First-principles data

Crystal, Space group, Case, measured, Functional, Remark, Result
LaCuO3, Pm-3m, started as Pm-3m, -, DFT (r2SCAN), -, mass density 7.329 g/cm³; average nearest-neighbor distance 2.081 Å; lattice parameter a 3.843 Å; shortest Cu–X distance (X any atom) 1.921 Å
icosahedral boron arsenide (B₆As), -, -, "density = 3.59 g/cm³ (boron carbide type, rhombohedral, 300 K, pycnometric), a = 6.142, c = 11.892 Å (rhombohedral, hexagonal axes)", DFT (r2SCAN), -, mass density 3.590 g/cm³; average nearest-neighbor distance 1.786 Å; lattice parameter a 6.135 Å; lattice constant c 11.90 Å; ⟨d⟩ from the As site to its 3 NNs 1.998 Å
ordered AlSe₀.₅S₀.₅, "R3m, No. 160", -, -, PBE+D3(BJ), -, mass density 2.993 g/cm³; average nearest-neighbor distance 2.382 Å; lattice parameter a 3.636 Å; ⟨d⟩ from the Al site to its 4 NNs 2.428 Å
InAgO, "P4/mmm, No. 123", -, -, DFT (LDA), -, mass density 8.084 g/cm³; average nearest-neighbor distance 2.252 Å; lattice parameter a 3.341 Å; lattice constant c 4.393 Å; ⟨d⟩ from the Ag site to its 4 NNs 2.362 Å
MnCuPd2, Pmmm, -, -, DFT (PBE), not the ground state, mass density 9.590 g/cm³; average nearest-neighbor distance 2.660 Å; lattice parameter a 2.940 Å; b 3.397 Å; lattice constant c 5.745 Å; ⟨d⟩ from the Cu site to its 12 NNs 2.738 Å
V₂O₅, "I4/mmm, No. 139", -, "V2O5 (orthorhombic, Pmmn): density = 3.36 g/cm³", DFT (PBEsol), -, mass density 2.854 g/cm³; average nearest-neighbor distance 1.772 Å; lattice parameter a 4.924 Å; lattice constant c 8.730 Å; ⟨d⟩ from the V site to its 5 NNs 1.785 Å
LuSnAlC₂, "P4̄m2, No. 115", -, -, DFT (PBE), -, mass density 6.481 g/cm³; average nearest-neighbor distance 2.352 Å; lattice parameter a 3.933 Å; lattice constant c 5.709 Å; ⟨d⟩ from the Sn site to its 4 NNs 2.294 Å
rock-salt RbBr, "Fm3̄m, No. 225", "(001) biaxial strain, ε = +1%", "unstrained RbBr (cubic, Fm-3m): density = 3.35 g/cm³ (298 K)", DFT (PBEsol), -, mass density 3.362 g/cm³; average nearest-neighbor distance 3.415 Å; minimum distance from Rb to its nearest neighbors 3.415 Å; maximum first-shell bond length around rubidium 3.458 Å; lattice strain Δd/d0 of the (001) planes -0.244 %
HfVCN, "P3m1, No. 156", -, -, DFT (PBEsol), -, mass density 10.48 g/cm³; average nearest-neighbor distance 2.127 Å; lattice parameter a 3.004 Å; lattice constant c 5.180 Å; ⟨d⟩ from the V site to its 6 NNs 2.100 Å
GeSi4C5, R3m, -, -, DFT (PBEsol), -, mass density 3.823 g/cm³; average nearest-neighbor distance 1.890 Å; lattice parameter a 3.110 Å; lattice constant c 38.11 Å; ⟨d⟩ from the Ge site to its 4 NNs 1.943 Å
AuAg, "Pm3̄m, No. 221", -, -, DFT (PBE), -, mass density 14.07 g/cm³; average nearest-neighbor distance 2.859 Å; lattice parameter a 3.301 Å; shortest Au–X distance (X any atom) 2.859 Å
ordered Ga₀.₅Al₀.₅Sb₀.₂₅As₀.₇₅, "Cm, No. 8", -, -, DFT (PBE), -, mass density 4.458 g/cm³; average nearest-neighbor distance 2.507 Å; lattice parameter a 13.74 Å; b 4.144 Å; lattice constant c 7.175 Å; conventional unit cell angle β 100.0 °
MoTaTe4, P-6m2, -, -, rev-vdW-DF2, -, mass density 8.355 g/cm³; average nearest-neighbor distance 2.768 Å; lattice parameter a 3.606 Å; lattice constant c 13.89 Å; ⟨d⟩ from the Ta site to its 6 NNs 2.791 Å
ZrSiC2, R3m, -, -, DFT (PBE), -, mass density 4.426 g/cm³; average nearest-neighbor distance 1.982 Å; lattice parameter a 3.313 Å; lattice constant c 16.97 Å; ⟨d⟩ from the Zr site to its 4 NNs 2.158 Å
LaAuSb₂, "P4/nmm, No. 129", -, "a = 4.436, c = 10.432 Å (diffraction)", DFT (PBEsol), -, mass density 9.512 g/cm³; average nearest-neighbor distance 3.009 Å; lattice parameter a 4.419 Å; lattice constant c 10.36 Å; ⟨d⟩ from the Au site to its 8 NNs 2.982 Å
ordered WTaGe₁.₅Si₂.₅, "Pm, No. 6", -, -, DFT (r2SCAN), -, mass density 10.35 g/cm³; average nearest-neighbor distance 2.642 Å; lattice parameter a 4.662 Å; b 4.645 Å; lattice constant c 8.063 Å; conventional unit cell angle β 90.26 °
AlGa₂N₃, "P6̄m2, No. 187", -, -, PBE+D3(BJ), -, mass density 3.788 g/cm³; average nearest-neighbor distance 1.832 Å; lattice parameter a 3.173 Å; lattice constant c 20.95 Å; ⟨d⟩ from the Ga site to its 3 NNs 1.832 Å
HfZr3Se8, P-43m, -, -, DFT (PBEsol), -, mass density 6.473 g/cm³; average nearest-neighbor distance 2.657 Å; lattice parameter a 6.527 Å; mean first-shell distance at the Se site 3.061 Å
Ta₄HfC₅, "C2/m, No. 12", -, -, DFT (PBEsol), -, mass density 14.28 g/cm³; average nearest-neighbor distance 2.221 Å; lattice parameter a 10.49 Å; b 3.163 Å; lattice constant c 7.751 Å; conventional unit cell angle β 119.5 °
RuAl, "R3̄m, No. 166", -, "RuAl (B2, Pm-3m): density = 7.95 g/cm³", DFT (LDA), -, mass density 7.881 g/cm³; average nearest-neighbor distance 2.542 Å; lattice parameter a 2.827 Å; lattice constant c 11.70 Å; shortest Ru–X distance (X any atom) 2.542 Å
BeCd₃Se₂Te₂, "P3m1, No. 156", -, -, DFT (PBE), -, mass density 5.294 g/cm³; average nearest-neighbor distance 2.625 Å; lattice parameter a 4.350 Å; lattice constant c 14.54 Å; ⟨d⟩ from the Be site to its 4 NNs 2.539 Å
AgNbO3, Pm-3m, -, "a = 3.96 Å (cubic Pm-3m, 903 K); AgNbO3 (phase not stated): density = 6.8 g/cm³ (theoretical (X-ray) density)", DFT (PBEsol), -, mass density 6.740 g/cm³; average nearest-neighbor distance 2.135 Å; lattice parameter a 3.943 Å; shortest Ag–X distance (X any atom) 2.788 Å
ordered W₀.₅Mo₀.₅O₃, "Fm3̄m, No. 225", "(001) biaxial strain, ε = +1%", -, DFT (PBEsol), -, mass density 5.613 g/cm³; average nearest-neighbor distance 1.881 Å; minimum distance from O to its nearest neighbors 1.852 Å; maximum first-shell bond length around oxygen 1.936 Å; lattice strain Δd/d0 of the (001) planes -0.132 %
Pt₃Mg₃Ga₂, "Pmm2, No. 25", -, -, DFT (PBE), -, mass density 10.10 g/cm³; average nearest-neighbor distance 2.694 Å; lattice parameter a 4.669 Å; b 5.930 Å; lattice constant c 4.734 Å; ⟨d⟩ from the Mg site to its 12 NNs 2.861 Å
GaB₂N₂As, "P3m1, No. 156", -, -, DFT (PBEsol), -, mass density 5.196 g/cm³; average nearest-neighbor distance 1.775 Å; lattice parameter a 3.077 Å; lattice constant c 7.572 Å; ⟨d⟩ from the As site to its 4 NNs 1.988 Å
PbZn₅SeTe₅, "P3m1, No. 156", -, -, DFT (PBE), -, mass density 5.591 g/cm³; average nearest-neighbor distance 2.672 Å; lattice parameter a 4.340 Å; lattice constant c 22.78 Å; ⟨d⟩ from the Zn site to its 4 NNs 2.655 Å
Ga₂O₂Se, "I4/mmm, No. 139", -, -, DFT (LDA), -, mass density 6.454 g/cm³; average nearest-neighbor distance 2.182 Å; lattice parameter a 3.498 Å; lattice constant c 10.53 Å; ⟨d⟩ from the Ga site to its 4 NNs 1.975 Å
Mg₂CdPb, "F4̄3m, No. 216", -, -, DFT (r2SCAN), -, mass density 6.256 g/cm³; average nearest-neighbor distance 3.166 Å; lattice parameter a 7.312 Å; ⟨d⟩ from the Mg site to its 8 NNs 3.166 Å
ordered WGe₀.₅Si₀.₅O₄, "Pmmm, No. 47", -, -, DFT (PBEsol), -, mass density 8.173 g/cm³; average nearest-neighbor distance 1.862 Å; lattice parameter a 2.747 Å; b 6.554 Å; lattice constant c 6.730 Å; ⟨d⟩ from the W site to its 6 NNs 1.996 Å
Pb₃Si, "P3m1, No. 156", -, -, DFT (PBE), -, mass density 7.303 g/cm³; average nearest-neighbor distance 2.803 Å; lattice parameter a 4.599 Å; lattice constant c 8.067 Å; ⟨d⟩ from the Pb site to its 4 NNs 2.943 Å
Pt₅InAs, "P4/mmm, No. 123", -, "a = 3.998, c = 7.06 Å (powder XRD)", DFT (PBE), -, mass density 16.42 g/cm³; average nearest-neighbor distance 2.636 Å; lattice parameter a 4.058 Å; lattice constant c 7.155 Å; ⟨d⟩ from the As site to its 8 NNs 2.543 Å
TiPtS₂Se₂, "P2/m, No. 10", -, -, rVV10, -, mass density 6.028 g/cm³; average nearest-neighbor distance 2.495 Å; lattice parameter a 5.848 Å; b 3.608 Å; lattice constant c 6.083 Å; conventional unit cell angle β 93.64 °